| formula | space group | case | theory | remark | result | observed |
|---|---|---|---|---|---|---|
| In3Al5As3Sb5 | R3m, #160 | - | vdW-DF2 | - | formation energy -0.30 eV/atom | - |
| NbRhCo4 | F-43m | spins up-up-down-down | MS-PBEl | - | net spin moment 0.00 μB/atom | - |
| CdCoSe2 | P-4m2, #115 | - | DFT-LDA | not the ground state | cell volume per atom 21.6 A^3/atom | - |
| Zr6PtSn | Pm-3, #200 | - | GGA-PBEsol | - | near-Fermi-level density of states (DOS, window half-width ≈ 0.2 eV) 0.929 states/eV per atom; isotropic shear modulus μ (Hill approximation) 55.22 GPa; modulus of elasticity (Hill average) 144.7 GPa; C11 234.3 GPa; C12 73.01 GPa; C44 42.67 GPa | - |
| In2Ga2SnO8 | C2/m, #12 | - | GW (G0W0 from r2SCAN) | - | calculated band gap Eg 3.21 eV | - |
| IrCu | Pm-3m, #221 | - | HSE06 hybrid DFT | - | formation energy 0.34 eV/atom | - |
| C8H7NS2 | P21 | - | r2SCAN+D3(BJ) | - | cell volume per atom 11.0 A^3/atom | - |
| Sr2CoN2O8 | C2/m, #12 | pressurized to 2 GPa | LDA+U | - | largest on-site spin moment 2.550 μ_B | - |
| 3R-molybdenum disulfide | - | [1-100]–[0001] shear strain: +1.5% | r2SCAN+rVV10 | - | mh* (harmonic average over directions) 0.763 m_e | unstrained MoS2 (2H, P63/mmc): hole mass 0.8 m_e (in the basal plane, 20 K, ARPES) |
| PtAgF6 | R-3, #148 | pressurized to 4 GPa | r2SCAN meta-GGA | - | cell volume per atom 12.6 A^3/atom | - |
| RuCo3Ni4Ge4 | P3m1 | - | mBEEF | doubtful: it includes the strain energy of another functional's geometry | formation energy -0.20 eV/atom | - |
| ScSbTe3 | Cmc21, #36 | - | evGW0@r2SCAN | - | calculated minimum direct energy gap 1.744 eV | - |